First-principles data

* HfZr5Au2N2 (I4/mmm, no. 139): MS-PBEl density of states within about 0.4 eV of the Fermi level 0.623 states/eV per atom
* TiHf5C5N (P2/m, no. 10), neutral H_i center, 24 atoms per supercell: HSE06 hybrid DFT density of states within about 0.4 eV of the Fermi level 0.134 states/eV per atom
* CaRh2Ge2 (I4/mmm): r²SCAN+SOC density of states within about 0.4 eV of the Fermi level 0.332 states/eV per atom
* SrAg2Al5 (Immm), Au substituting for Ag, 1 in 8: HSE06 hybrid DFT density of states within about 0.4 eV of the Fermi level 0.254 states/eV per atom
* Ti13Nb3 (Amm2, no. 38), Mo_Ti center (site 1 of 7), substitution level 1/26: r2SCAN meta-GGA density of states within about 0.4 eV of the Fermi level 1.376 states/eV per atom
* Sr2CuFeO3S (P4/nmm, no. 129): r²SCAN+rVV10 density of states within about 0.4 eV of the Fermi level 0.118 states/eV per atom, spin polarisation near the Fermi level -46.75 %, largest spin moment on one atom 3.788 μB [expt.: ordered moment 3.42 μB (for Fe, 1.5 K, neutron powder diffraction)]
* TaWMo2C4 (P3m1, no. 156), neutral Vac_C center (next to 6 Mo), 32 atoms per supercell: r2SCAN meta-GGA density of states within about 0.4 eV of the Fermi level 0.344 states/eV per atom
* RuRhCo (P3m1), Pd substituting for Rh, 1 in 9: BEEF-vdW density of states within about 0.4 eV of the Fermi level 1.298 states/eV per atom, spin polarisation near the Fermi level -10.80 %, largest spin moment on one atom 1.533 μB
* ScTaFe4 (F-43m, no. 216): HSE06 hybrid DFT density of states within about 0.4 eV of the Fermi level 0.310 states/eV per atom, spin polarisation near the Fermi level 45.86 %, largest spin moment on one atom 2.853 μB [expt.: ScTaFe4 (alloy, P63/mmc): ordered moment 0.32 μB (for Fe, 1.5 K, neutron powder diffraction)]
* Mg6IrBi2 (P31m), Mn substituting for Ir, 1 in 6: DFT (PBEsol) density of states within about 0.4 eV of the Fermi level 0.331 states/eV per atom, spin polarisation near the Fermi level -2.26 %, largest spin moment on one atom 3.068 μB
* Sc5AsTe5 (C2/m, no. 12): DFT (PBEsol) density of states within about 0.4 eV of the Fermi level 0.393 states/eV per atom
* WAl3 (C2/m, no. 12), neutral Vac_Al center (site 1 of 6), 32 atoms per supercell: r²SCAN+D3(BJ)-ATM+SOC density of states within about 0.4 eV of the Fermi level 0.323 states/eV per atom
* Mn11Si5 (Pm-3m, no. 221): optB88-vdW (remark: doubtful) density of states within about 0.4 eV of the Fermi level 1.025 states/eV per atom, spin polarisation near the Fermi level 54.58 %, largest spin moment on one atom 2.199 μB
* La2Pt3AuSi4 (P-4m2, no. 115), neutral Pt_Si center (site 1 of 3), 30 atoms per supercell: DFT (PBEsol) density of states within about 0.4 eV of the Fermi level 0.506 states/eV per atom
* Au5Ag (P-6m2), Zn substituting for Ag, 1 in 4: DFT (PBEsol) density of states within about 0.4 eV of the Fermi level 0.311 states/eV per atom
* VCo3 (Pm-3m), Au substituting for V, 1 in 8: DFT (PBEsol) density of states within about 0.4 eV of the Fermi level 1.237 states/eV per atom
* Hf3ZrC2S2 (P3m1, no. 156), Nb_Zr center, substitution level 1/4: DFT (PBEsol) density of states within about 0.4 eV of the Fermi level 0.247 states/eV per atom
* LaCo2BP (I4mm), Y substituting for La, 1 in 5: rVV10 density of states within about 0.4 eV of the Fermi level 0.614 states/eV per atom
* Ba5Al5Si (P-6m2, no. 187), Sr_Ba center (5-fold site), substitution level 1/15: DFT (PBEsol) density of states within about 0.4 eV of the Fermi level 0.500 states/eV per atom
* enargite-type Cu3SbS4, Bi_Cu center (site 1 of 2), substitution level 1/12: r²SCAN+rVV10 density of states within about 0.4 eV of the Fermi level 0.226 states/eV per atom
* MgLaPt (P31m, no. 157), neutral Vac_Mg center, 27 atoms per supercell: DFT (PBEsol) density of states within about 0.4 eV of the Fermi level 0.712 states/eV per atom
* Sn8Si7C (P1, no. 1), Co_Si center (site 7 of 7), substitution level 1/14: r²SCAN+SOC density of states within about 0.4 eV of the Fermi level 0.216 states/eV per atom
* LaAu5Ga2Sn (P4/mmm, no. 123), Cu_Ga center, substitution level 1/8: HSE12s density of states within about 0.4 eV of the Fermi level 0.343 states/eV per atom
* Ni2As (Fm-3m, no. 225), Fe_Ni center, substitution level 1/16: r²SCAN+rVV10 density of states within about 0.4 eV of the Fermi level 0.703 states/eV per atom, largest spin moment on one atom 2.297 μB